TiO in P-62m, +4.5% biaxial strain in the (0001) plane | r2SCAN | a: 5.202 angstrom | c-axis length: 2.796 angstrom | crystal density: 4.856 g/cm³ | average nearest-neighbor distance: 2.060 angstrom | min. Ti–1NN distance: 2.024 angstrom | first-shell Ti bond distance (max.): 2.131 angstrom [expt.: unstrained TiO (P-62m): a = 4.994, c = 2.877 Å (single crystal, X-ray diffraction); unstrained TiO (phase not stated): density 4.93 g/cm³]
Nb₃WO₆ in R3 | r2SCAN | a: 4.856 angstrom | c-axis length: 16.58 angstrom | crystal density: 8.216 g/cm³ | average nearest-neighbor distance: 2.095 angstrom | avg. distance from Nb to its 6 NNs: 2.134 angstrom
In5AlAs2Sb4 in P3m1, -1% biaxial strain in the (0001) plane | r2SCAN | a: 4.440 angstrom | c-axis length: 22.13 angstrom | crystal density: 5.441 g/cm³ | average nearest-neighbor distance: 2.694 angstrom | min. Al–1NN distance: 2.454 angstrom | first-shell Al bond distance (max.): 2.643 angstrom
Ga₄SnSb₂Te in I4̄2m, at 8 GPa | r2SCAN | a: 5.916 angstrom | c-axis length: 11.88 angstrom | crystal density: 6.143 g/cm³ | average nearest-neighbor distance: 2.543 angstrom | min. Te–1NN distance: 2.624 angstrom | first-shell Te bond distance (max.): 2.624 angstrom
ScBi2SbS6 in P1, +2.4% uniaxial strain along [001] | r2SCAN | a: 8.047 angstrom | unit-cell parameter b: 8.075 angstrom | c-axis length: 8.348 angstrom | crystal density: 4.822 g/cm³ | average nearest-neighbor distance: 2.550 angstrom | min. S–1NN distance: 2.450 angstrom
Ti₄FeCd in P4/mmm | r2SCAN | a: 2.954 angstrom | c-axis length: 11.09 angstrom | crystal density: 6.173 g/cm³ | average nearest-neighbor distance: 2.708 angstrom | avg. distance from Cd to its 12 NNs: 3.001 angstrom
PdNiP in P-62m | r2SCAN | a: 5.973 angstrom | c-axis length: 3.634 angstrom | crystal density: 8.700 g/cm³ | average nearest-neighbor distance: 2.330 angstrom | avg. distance from Pd to its 11 NNs: 2.665 angstrom
Ca₃W₂N₆ in I4/mmm | r2SCAN | a: 3.885 angstrom | c-axis length: 19.68 angstrom | crystal density: 6.397 g/cm³ | average nearest-neighbor distance: 2.045 angstrom | min. W–1NN distance: 1.806 angstrom | first-shell W bond distance (max.): 1.984 angstrom